## La4PtSe3 in Cmmm
PBEsol results
theoretical band gap: 0.00 eV

## TiPt6Sn in P4/mmm
HSE12s+SOC results
theoretical band gap: 0.00 eV

## layered lithium chromite in R-3m, ε = +1.6% along [0001], all other strain components zero
HSE03 results
remark: not the ground state
theoretical band gap: 3.84 eV

## LiIn2GaI4 in P2/m
MN15 results
theoretical band gap: 2.36 eV

## V5MnOs4 in P4/mmm
HSE06 results
theoretical band gap: 0.00 eV

## CeNF in R-3m, +1.8% shear strain between [1-100] and [0001]
HSE06 results
theoretical band gap: 2.19 eV

## NaMnAsO4 in I-4
HSEsol results
theoretical band gap: 3.47 eV

## ZnIn4As4S in R3m, lattice fixed to that of ZnGa4As4S
r²SCAN results
theoretical band gap: 0.58 eV

## AuIn2 in Fm-3m, +3% biaxial strain in the (110) plane, other dimensions held
HSE06 results
theoretical band gap: 0.00 eV
observed: unstrained AuIn2 (Fm-3m): band gap = 0 eV (a metal, no gap)

## BaSn2O3 in C2/c, external pressure of 2 GPa
HSE06 results
theoretical band gap: 1.68 eV

## SrPt4Sn in F-43m
HSE06 results
theoretical band gap: 0.00 eV

## LaAg2BiO2Se2 in P4mm
rVV10 results
theoretical band gap: 0.31 eV

## Zr8C4N in P-4m2
SCAN results
theoretical band gap: 0.00 eV

## W3MnSe8 in R-3m
HSE06 results
theoretical band gap: 0.00 eV

## Hg2Zn2SeTe3 in P3m1, lattice fixed to that of Pb2Zn2SeTe3
PBEsol results
theoretical band gap: 0.00 eV

## barium aluminum niobate (Ba2AlNbO6) in Fm-3m, under biaxial strain of +1% in the (111) plane
HSE06 results
theoretical band gap: 4.53 eV

## C10H14MgN4O8 in P-1, at 3 GPa
OFR2 results
theoretical band gap: 3.11 eV

## Cs2LiCrBr6 in P-3m1, ↑↑↓
PBE0 results
theoretical band gap: 3.90 eV

## ordered GeTe0.5S1.5 in C2, uniaxially strained by +0.5% along [010]
HSE06 results
theoretical band gap: 2.64 eV

## Ca2AgHgAs2 in P-6m2
HSE06 results
theoretical band gap: 0.00 eV

## Rb2HgSnSe4 in I-42m
DD-r2SCANH results
theoretical band gap: 2.83 eV

## C10H12N4O5S in P1
HISS results
theoretical band gap: 4.65 eV

## LaLuAl2O6 in P4/mmm, external pressure of 6 GPa
SCAN0 results
theoretical band gap: 5.79 eV

## In2CuCrS4 in Amm2
HSEsol results
theoretical band gap: 0.00 eV

## Rh5Al3 in Cmmm
HSE12s+SOC results
theoretical band gap: 0.00 eV

## C22H17N in C2, external pressure of 3 GPa
TPSSh results
theoretical band gap: 3.40 eV

## C48H26N20 in P-1, external pressure of 1.5 GPa
HISS results
remark: doubtful: the gap is so narrow that the bands may be crossed or inverted
theoretical band gap: 0.11 eV

## NbCo3Si4 in R3
MS-PBEl results
theoretical band gap: 0.00 eV

## HfZrSiO6 in I4mm, lattice fixed to that of HfZrTiO6
MS-B86bl results
theoretical band gap: 0.61 eV

## La2CoNiCu2Si4 in P4mm, under biaxial strain of +3% in the (110) plane
WC results
theoretical band gap: 0.00 eV

## MgPt4Zn3 in I4/mmm
PBEsol results
theoretical band gap: 0.00 eV

## barium tetragermanate (BaGe4O9) in P321
HSE06 results
theoretical band gap: 5.22 eV